First-principles data

LaYBi2 in R-3m / r2SCAN meta-GGA / mean atomic volume: 34.2 Å³/atom
Cu2CdSiSe2Te2 in P1 / GGA-PBEsol / mean atomic volume: 24.6 Å³/atom
TlCrO2Cl2 in Pmm2 / vdW-DF2 / mean atomic volume: 19.8 Å³/atom
Ti6Cu4In5Pb in Amm2 / r²SCAN+rVV10 / mean atomic volume: 17.2 Å³/atom
VWMoPd in I4mm / PET-MAD-S 1.6 (machine-learned potential) / mean atomic volume: 15.1 Å³/atom
YbPt3 in Pm-3m / PET-OMat-S (machine-learned potential) / mean atomic volume: 17.0 Å³/atom; vs lab value: volume 16.67 Å³/atom (diffraction)
MoPt3Cu2 in P4/mmm / PET-MAD-S 1.6 (machine-learned potential) / mean atomic volume: 14.1 Å³/atom
ordered Zr2N2Te0.25Se0.75 in Imm2 / GGA-PBEsol / mean atomic volume: 15.3 Å³/atom
AgIn2AsTe2 in I-4m2 / vdW-DF-cx / mean atomic volume: 32.6 Å³/atom
HfZr2Ga2 in P4/mbm / r²SCAN+rVV10 / mean atomic volume: 19.5 Å³/atom
Al3BAs3P in Cm / GFN1-xTB (tight binding) / mean atomic volume: 19.1 Å³/atom
Co8BC3 in C2/m / r2SCAN meta-GGA / mean atomic volume: 9.1 Å³/atom